{"compound": "Pb3CdSnTe5", "space_group": "Cm", "system": "(010) surface, 4.5 Å film", "method": "vdW-DF2", "E_vac − E_VBM [eV]": 5.17}
{"compound": "Sc2Sb", "system": "thin (101)-oriented layer, about 7 Å thick, with Lu for the outermost Sc", "method": "DFT-HSE06", "density of states within about 0.2 eV of the Fermi energy [states/eV per atom]": 0.946}
{"compound": "1T-TaS2", "method": "TM", "density of states within about 0.4 eV of the Fermi energy [states/eV per atom]": 0.468}
{"compound": "scheelite-type SmVO4 (101)", "system": "9.3 Å film", "method": "DFT-PBEsol", "nearest-neighbor distance averaged over all atoms [Å]": 1.806, "film thickness t from the outermost nuclear positions [Å]": 8.144, "minimum distance between any two atoms [Å]": 1.675}
{"compound": "layered perovskite Sr2RuO4 (100)", "system": "3.8 Å film", "method": "SevenNet-l3i5 (machine-learned potential)", "surface energy γ [J/m^2]": 0.75}
{"compound": "orthorhombic perovskite CaZrO3 (001)", "system": "11.1 Å film", "method": "DFT-HSE06", "computed minimum direct band gap [eV]": 5.442}
{"compound": "Co4PtNi8", "space_group": "C2/m", "method": "DFT-PBEsol", "net magnetic moment μ [μ_B/atom]": 0.94}
{"compound": "MgAu2ZnAl", "space_group": "P3m1", "system": "neutral Al_Mg, 30-atom cell", "method": "DFT-r2SCAN", "average outward breathing displacement of the defect's nearest neighbours [Å]": -0.007, "largest displacement of a host atom [Å]": 0.081}
{"compound": "Mg4AgIn5", "system": "(110) film, about 9 Å thick, with Cd for the outermost In", "method": "DFT-PBEsol", "WF [eV]": 3.96}
{"compound": "In3P2As", "space_group": "Cc", "system": "(010) surface, 12.6 Å film", "method": "DFT-PBEsol", "electron affinity χ [eV]": 4.17}
{"compound": "Fe2Ni7", "space_group": "P-31m", "system": "Mn substituting for Ni (next to 6 Fe and 6 Ni), 1 in 21", "method": "DFT-PBEsol", "density of states within about 0.4 eV of the Fermi energy [states/eV per atom]": 1.219, "degree of spin polarisation around EF [%]": -38.38, "total magnetic moment per cell [μ_B]": 29.9, "maximum atom-resolved spin moment [μ_B]": 2.475}
{"compound": "Ge11Si", "space_group": "R3", "system": "neutral Ge vacancy (site 3 of 7), 48-atom cell", "method": "SG4", "computed energy gap between occupied and unoccupied states [eV]": 0.000}
{"compound": "Sc7Ge2Te2", "space_group": "Imm2", "method": "DFT-HSE06", "density of states within about 0.4 eV of the Fermi energy [states/eV per atom]": 0.624}
{"compound": "MgYCuP2", "space_group": "P3m1", "method": "WC", "remark": "doubtful: the gap is so narrow that the bands may be inverted", "effective mass of electrons [m_0]": 0.46}
{"compound": "Sr2InSbO6", "space_group": "C2/m", "system": "neutral V_O (4-fold site), 30-atom cell", "observed": "Sr2InSbO6 (P21/c): optical gap = 4.0 eV (roughly, leaving aside a weak absorption at lower energies, at room temperature, by diffuse reflectance, on a powder)", "method": "DSH", "computed widest band gap in the vicinity of the Fermi level [eV]": 3.424, "computed energy gap between occupied and unoccupied states [eV]": 3.424}
{"compound": "Ca3Pd2Ag (110)", "space_group": "P4/mmm", "system": "10.0 Å film", "method": "BEEF-vdW", "density of states within about 0.2 eV of the Fermi energy [states/eV per atom]": 0.323}